{"formula": "HgSe", "sg": "No. 154", "case": "uniaxial strain ε = -2.25% along [1-100]", "xc": "SCAN0", "computed smallest direct gap [eV]": 2.877, "expt.": "unstrained HgSe (F-43m): band gap = 0.0 eV (zero-gap material)"}
{"formula": "cubic MgO2", "case": "-0.5% (001) biaxial strain", "xc": "optB88-vdW", "computed smallest direct gap [eV]": 3.876, "expt.": "MgO2 (Pa-3): optical gap = 4.41 eV (nanostructure, UV-Vis absorption)"}
{"formula": "In3BN4", "sg": "No. 215", "xc": "sX-LDA", "computed smallest direct gap [eV]": 0.984}
{"formula": "Sr2HfPtO6", "sg": "No. 12", "case": "+1.5% (001) biaxial strain", "xc": "GGA-PBEsol", "computed smallest direct gap [eV]": 1.784}
{"formula": "NaSbTe2", "sg": "No. 166", "xc": "HSE06 hybrid DFT", "computed smallest direct gap [eV]": 1.528, "expt.": "NaSbTe2 (alloy, Fm-3m): band gap = 0.47 eV"}
{"formula": "MgCdZn2S4", "sg": "No. 121", "xc": "HSE06 hybrid DFT", "computed smallest direct gap [eV]": 3.212}
{"formula": "Pd3MgO6", "sg": "No. 65", "xc": "HSE06 hybrid DFT", "computed smallest direct gap [eV]": 1.341}
{"formula": "cubic antiperovskite Ca3GeO", "sg": "No. 221", "xc": "HSE06 hybrid DFT", "computed smallest direct gap [eV]": 0.496, "expt.": "Ca3GeO (Imma): band gap = 0.8 eV (powder, diffuse reflectance)"}
{"formula": "Fr2Ag3Cl5", "sg": "No. 12", "xc": "DD-r²SCANH", "computed smallest direct gap [eV]": 5.344}
{"formula": "Ge3Sn2C3", "sg": "Fmm2", "xc": "HSE12+SOC", "computed smallest direct gap [eV]": 0.675}
{"formula": "WN2", "sg": "No. 227", "xc": "HSE06 hybrid DFT", "computed smallest direct gap [eV]": 1.431}
{"formula": "GeSi3", "sg": "No. 122", "xc": "WC", "computed smallest direct gap [eV]": 0.528}
{"formula": "Pb2ZnO2I2", "sg": "No. 12", "xc": "BEEF-vdW", "computed smallest direct gap [eV]": 2.644}
{"formula": "Sr3In4O9", "sg": "No. 146", "case": "cell parameters taken from Sr3Lu4O9", "xc": "HSE06 hybrid DFT", "computed smallest direct gap [eV]": 2.901}
{"formula": "Sr2CdSe2F2", "sg": "No. 115", "case": "cell parameters taken from Ba2CdSe2F2", "xc": "GGA-PBEsol", "computed smallest direct gap [eV]": 1.456}
{"formula": "LuHfTaO6", "sg": "No. 102", "xc": "HSE06 hybrid DFT", "computed smallest direct gap [eV]": 5.247}
{"formula": "InAl3SbAs3", "sg": "No. 6", "case": "cell parameters taken from InGa3SbAs3", "xc": "HISS", "computed smallest direct gap [eV]": 1.803}
{"formula": "SnZn4Se5", "sg": "No. 82", "xc": "B3LYP", "computed smallest direct gap [eV]": 2.643}
{"formula": "ZrS3", "sg": "P21/m", "case": "-1.2% biaxial strain in the (001) plane", "xc": "HSE06+D3(BJ)", "computed smallest direct gap [eV]": 1.967, "expt.": "unstrained ZrS3 (ZrSe3 type, P21/m): smallest direct gap = 2.57 eV (single crystal, E perpendicular to b, optical absorption)"}
{"formula": "MgZnSe2", "sg": "No. 166", "case": "+2% (0001) biaxial strain", "xc": "HSE06 hybrid DFT", "computed smallest direct gap [eV]": 1.459}
{"formula": "Rb2BaPtO4", "sg": "I-4m2", "xc": "HSE06 hybrid DFT", "remark": "doubtful", "computed smallest direct gap [eV]": 0.636}
{"formula": "Mg3Hg3Se5Te", "sg": "No. 156", "xc": "PBEsol0+SOC", "computed smallest direct gap [eV]": 0.597}
{"formula": "ilmenite-type ZnGeO3", "sg": "No. 148", "case": "+1.5% (11-20) biaxial strain", "xc": "HSE06 hybrid DFT", "computed smallest direct gap [eV]": 4.383}
{"formula": "Mg2LaCdP3", "sg": "No. 194", "case": "cell parameters taken from Mg2LaZnP3", "xc": "HSE06 hybrid DFT", "computed smallest direct gap [eV]": 1.750}